Crystal, Symmetry, expt., Theory, Average volume per atom [Å^3/atom]
Au, Fm-3m, volume 16.96 Å³/atom (diffraction), revPBE, 18.3